Formula; Space group; System; observed; Theory; Remark; Result
HgBeS2; No. 156; -; -; DFT (LDA); -; electron band mass 0.12 m0
1T-SnSe2; -; -; band gap = 1.2 eV (300 K, optical absorption); HSE06@PBE; -; calculated Eg 1.2 eV
GaInN2; No. 123; -; -; PET-MAD-S 1.6 (machine-learned potential); -; cell volume per atom 11 Å3/atom
VReS4; -; two-dimensional structure; -; DFT-PBE; -; E_vac − E_CBM 4.5 eV
CsRbHfI6; No. 216; -; -; DFT-PBE; -; "Poisson's ratio (Voigt–Reuss–Hill average) 0.282; speed of sound (longitudinal, polycrystalline) 1.755 km/s; aggregate shear-wave velocity VS 0.967 km/s; Debye temperature derived from elastic moduli 88.67 K"
NaLiSb2F12; No. 166; +1.6% biaxial strain in the (10-10) plane; -; DFT-PBE; -; "a 5.704 Å; lattice parameter c 29.43 Å; ρ_calc 2.965 g/cm^3; average nearest-neighbor distance ⟨dNN⟩ 1.951 Å; distance from Na to its farthest first-shell neighbor 2.323 Å; strain along the (10-10) plane normal -1.665 %"
SnSi3CGe3; No. 8; -1.5% biaxial strain in the (010) plane; -; GFN1-xTB (tight binding); -; calculated Eg 0.0 eV
LiAgClBr; No. 123; -; -; MACE-MPA-0 (machine-learned potential); -; single-crystal elastic constant C44 10.55 GPa
Cu2InGaO4; P-3m1; -; -; r2SCAN+rVV10; -; lowest optical phonon frequency at Γ (imaginary shown as negative) 42.95 1/cm
ZrReS2Te2; P-6m2; at 2 GPa; -; r2SCAN+D3(BJ); -; volumetric strain -4.783 %
MgCdZn2O4; No. 156; -; -; DFT-PBE; -; "a 3.352 Å; lattice parameter c 10.99 Å; ρ_calc 5.147 g/cm^3; average nearest-neighbor distance ⟨dNN⟩ 2.014 Å; shortest O–X distance (X in the first shell) 1.978 Å; distance from O to its farthest first-shell neighbor 2.241 Å"
MgSiAs2; No. 166; +3% biaxial strain in the (0001) plane; -; MACE-MPA-0 (machine-learned potential); -; lowest optical phonon frequency at Γ (imaginary shown as negative) 112.7 1/cm
Laves phase CsBi2; Fd-3m; -; -; DFT-PBEsol; doubtful; density of states within about 0.2 eV of the Fermi energy 0.706 states/eV per atom
defect chalcopyrite HgGa2Se4; No. 82; +0.75% uniaxial strain along [001]; -; DFT-PBE; -; hole effective mass (harmonic mean over directions) 0.235 m0
Er3Fe7C2; No. 194; -; -; DFT-PBE; -; "a 5.110 Å; lattice parameter c 13.88 Å"
ZnSnO3; No. 155; -; -; DFT-PBE; -; cell volume per atom 12 Å3/atom
Zr4Co4Sb3As; No. 215; -; -; DFT-PBE; -; "ρ_calc 7.853 g/cm^3; average nearest-neighbor distance ⟨dNN⟩ 2.602 Å; a 6.038 Å; avg. NN distance at the As site (4 neighbors) 2.577 Å"
ScCo4Al8; I4/mmm; +0.8% biaxial strain in the (110) plane; -; DFT-PBEsol; -; strain along the (110) plane normal -0.468 %
RuPdNiSi6; No. 107; -; -; DFT-PBE; -; density of states within about 0.2 eV of the Fermi energy 0.299 states/eV per atom
BiInO2Te; I4mm; -; -; DFT-r2SCAN; -; cell volume per atom 19 Å3/atom
SnGeO4; No. 31; +1.12% shear strain between [001] and [100]; -; HSE06@PBE; -; calculated Eg 2.4 eV
Al2PSb; P-4m2; -2.4% uniaxial strain along [100]; -; PET-OMat-S (machine-learned potential); -; "strain energy 4.239 meV atom⁻¹; uniaxial stress σ (positive in tension) -2.311 GPa"
Zn2NiH4; No. 65; -; -; DFT-PBEsol; -; density of states within about 0.4 eV of the Fermi energy 0.113 states/eV per atom
GeSi3; No. 160; -2% biaxial strain in the (0001) plane; -; GW (G₀W₀@PBE); -; calculated Eg (direct) 2.053 eV